Calculated properties

Q: What does HSE06 hybrid DFT give for TaZr3 in Pmm2 (remark: doubtful: it includes the strain energy of another functional's geometry)?
A: The formation enthalpy is 0.17 eV atom⁻¹.

Task: estimate the TM result for epsilon-TaN in P-62m (+1.6% (0001) biaxial strain).
Answer: mean atomic volume 11.6 Å³/atom
In the lab, unstrained TaN (P-62m) shows a volume of 11.34 Å³/atom (diffraction).

Task: estimate the MS2 result for LiHfRhPb in F-43m.
Answer: effective mass of electrons 2.19 m0

Q: What does HSE06 hybrid DFT give for AgAuNiSr in R3m?
A: The density of states within about 0.2 eV of the Fermi energy is 0.359 states/eV per atom and the average Fermi velocity is 7.355 10⁵ m/s.

Task: estimate the rVV10 result for SnZrTiSe6 in R3.
Answer: bulk modulus K 36 GPa

Task: estimate the DFT (PBEsol) result for TaZn2N3 in Cmc2_1.
Answer: total (electronic + ionic) dielectric constant 12.7

Q: What does PBEsol+D3(BJ) give for Zn2Sb2O7 in C2/m?
A: The mean electronic dielectric constant ε∞ is 3.947 and the zero-frequency electronic refractive index (directional average) is 1.987.

Q: What does DFT (PBEsol) give for InLa2MgN in P4/mmm?
A: The formation enthalpy is -0.78 eV atom⁻¹.